Computed values

compound & symmetry & system & theory & remark & calculated bandgap [eV] & measured \\
\hline
intermetallic UOsGa$_{5}$ & P4/mmm, no. 123 & (100) biaxial strain, ε = +3% & HSE12 & - & 0.00 & - \\
As1 Ga4 N1 P2 & P3m1, no. 156 & P3m1 site ordering, fraction of unlike pairs = 10% & HSE06 & - & 0.00 & - \\
C13 P2 & R$\bar{3}$m, no. 166 & - & HSE06 & - & 2.60 & - \\
intermetallic La$_{3}$IrNi$_{2}$Pb$_{3}$ & P$\bar{6}$2m, no. 189 & (0001) biaxial strain, ε = -2.25% & BLYP & - & 0.00 & - \\
intermetallic Cr$_{8}$Al & I4/mmm, no. 139 & -0.5% [001] uniaxial strain & MS2 & - & 0.00 & - \\
Al2 In3 P1 Sb4 & C2, no. 5 & (001) biaxial strain, ε = -3% & r2SCAN & - & 0.94 & - \\
HfTiNbPb & P4mm & - & r2SCAN+SOC & - & 0.00 & - \\
S2 Sc4 Te1 & Cmcm, no. 63 & - & r2SCAN & - & 0.00 & - \\
C14H10 & P21 & at 1 GPa & PBEsol+D3(BJ) & - & 2.78 & - \\
Pd2 S3 Se1 & P2$_{1}$, no. 4 & (001) biaxial strain, ε = -0.8% & M06-SX & - & 1.37 & - \\
C15 ScNi$_{2}$ & - & pressure: 10 GPa & PBEsol & - & 0.00 & - \\
MgZnZr2P4O16 & C2/m & - & mBEEF & - & 4.17 & - \\
molybdenum tin selenide MoSnSe$_{4}$ & Imm2, no. 44 & in the unit cell of ZrSnSe$_{4}$ & r2SCAN+rVV10 & doubtful: the gap is so narrow that the bands may be crossed or inverted & 0.02 & - \\
strontium molybdenum tungsten sulfide SrMoWS$_{6}$ & C2/c, no. 15 & - & r2SCAN & - & 0.68 & - \\
silver zinc phosphate & I$\bar{4}$, no. 82 & - & PBEsol+D3(BJ) & - & 1.63 & - \\
barium orthovanadate & R$\bar{3}$m, no. 166 & +1% [1$\bar{1}$00] uniaxial strain & LAK & - & 4.20 & unstrained Ba3V2O8 (R-3m): band gap = 3.8 eV (powder, diffuse reflectance) \\